First-principles data

At the DFT (r2SCAN) level, Zr₂Al₂C₃ [C2/m, No. 12] shows a density of states within about 0.2 eV of the Fermi level of 0.295 states/eV per atom.
According to r²SCAN+rVV10, rhombohedral Sb2Se3 [R-3m] has a volume of 27.2 Å³ per atom. In experiments on Sb2Se3 (Pnma), the volume is 27.09 Å³/atom (diffraction).
According to PET-OMAD-S (machine-learned potential), Au₄Pb [I4/m, No. 87] (remark: without LO-TO splitting) has a top optical phonon of 153 cm⁻¹.
According to r²SCAN+D3(BJ), ZrTe2O6 [P-3m1] has an energy of formation of -1.96 eV per atom.
According to vdW-DF2, Hf₄TiS₅Se₅ [P3m1, No. 156] (ε_biax = +2% in the (0001) plane) (remark: doubtful: the gap is so narrow that the bands may be crossed or inverted) has a theoretical smallest direct gap of 0.122 eV.
According to hybrid DFT (HSE06), Cs2RuCl5Br [I4mm] (-1.5% uniaxial strain along [100]) has a net moment of 0.22 μB per atom.
At the DFT (PBEsol) level, H₆NiO₃F₃ [R3m, No. 160] (remark: doubtful) shows a volume of 8.1 Å³ per atom.
According to AK13, MgCd₃Zn₂Se₆ [Cm, No. 8] (ε_biax = -1% in the (001) plane) has a mean electron mass of 0.23 electron masses.